DFT-r2SCAN gives Co23Ni3 in P-43m, no. 215 an E_form of 0.1 eV atom⁻¹.

DFT-r2SCAN predicts that CaCuSnS2 in P4/nmm, no. 129 has a crystallographic density Dx of 4.45 g cm⁻³, an energy of cohesion of 4.00 eV atom⁻¹ and a D(EF) of 0.212 per eV per atom.

DFT-r2SCAN gives C15 HoRh2 a cell volume per atom of 17 Å³/atom. Experiment gives it a volume of 17.06 Å³/atom (diffraction).

the learned potential PET-OMATPES, at its own relaxed structure and not DFT's gives NbFeAu6 in P4/mmm a MLIP-relaxed volume of 17.19 Å³/atom, a MLIP formation energy (MLIP-relaxed structures) of 0.000 eV atom⁻¹ and an energy relative to competing phases from a machine-learning potential at its own optimized geometries of 63 meV atom⁻¹.

DFT-r2SCAN gives Mo2MnRu3Zn2 in Pn-3m, no. 224 a bulk modulus B of 225 GPa.

r2SCAN+D4 gives VWS8 in P1 a largest atomic magnetic moment of 0.64 μB, a saturation magnetisation μ_0M_s of 0.00 T and an energy of the lowest non-ferromagnetic order relative to the ferromagnetic state of -18 meV per magnetic atom.

DFT-r2SCAN gives Fe3Ni2Si3 in P6_3/mcm, no. 193 a crystallographic density Dx of 6.81 g cm⁻³, a decomposition energy (negative if stable) of 17 meV atom⁻¹, an energy of cohesion of 5.01 eV atom⁻¹ and a D(EF) of 0.33 per eV per atom.

DFT-r2SCAN gives MnGaB in C2/m, no. 12 an E_form of -0.2 eV atom⁻¹.

DFT-r2SCAN predicts that HgZnI2 in I-4m2 has an E_form of -0.5 eV atom⁻¹.

DFT-r2SCAN predicts that YNiHfN3 in C2/m, no. 12 has a net magnetization of 0.3 μB per atom.

DFT-r2SCAN gives BaLa2Se4 in I-42d, no. 122 a crystallographic density Dx of 6.02 g cm⁻³, a decomposition energy (negative if stable) of 14 meV atom⁻¹ and an energy of cohesion of 5.22 eV atom⁻¹.

r2SCAN+U+rVV10 predicts that Cs4MnCl6 in P4/mnc, no. 128 (remark: the magnetic order is undecided) has a net magnetization of 0.5 μB per atom.

DFT-r2SCAN gives the (140) face of HfTi2Cr3Ge3 in Amm2, no. 38 a surface energy γ of 1.9 J/m^2.

r2SCAN+rVV10 predicts that Cu5AlO3S in P-1, no. 2 has a net magnetization of 0.0 μB per atom.

DFT-HSE06 predicts that Ba2ReO4 in I4/mmm, no. 139 has a calculated min. direct gap of 2.67 eV and a crystallographic density Dx of 8.04 g cm⁻³.

DFT-r2SCAN gives rock-salt RbBr a cell volume per atom of 42 Å³/atom. As measured, it has a volume of 40.65 Å³/atom (diffraction).

DFT-r2SCAN gives Zr6Ta2NbC2N7 in R-3m, no. 166 an E_form of -1.6 eV atom⁻¹.

DFT-HSE06 predicts that MgAl6As4Te4 in F-43m, no. 216 has an E_form of -0.6 eV atom⁻¹.

DFT-r2SCAN predicts that Co2GaB in Pmm2, no. 25 has a largest atomic magnetic moment of 1.29 μB, a saturation magnetisation μ_0M_s of 0.03 T and an abs(P(EF)) of 2 %.

DFT-r2SCAN predicts that D019 Fe3Ga has a net magnetization of 1.8 μB per atom.

DFT-r2SCAN predicts that Sr2AlS3 in P2/c has a largest atomic magnetic moment of 0.21 μB, a saturation magnetisation μ_0M_s of 0.00 T and an energy of the lowest non-ferromagnetic order relative to the ferromagnetic state of -14 meV per magnetic atom.

r2SCAN+U gives Li3Mn8O16 in Pm a net magnetization of 0.9 μB per atom.

DFT-r2SCAN predicts that CaMnBeP2 in P-3m1, no. 164 has a shear modulus G of 51 GPa and a Young's modulus of 125 GPa.

DFT-PBEsol predicts that Tl4Ag2Hg5Te8 in P-1, no. 2 has a net magnetization of 0.0 μB per atom.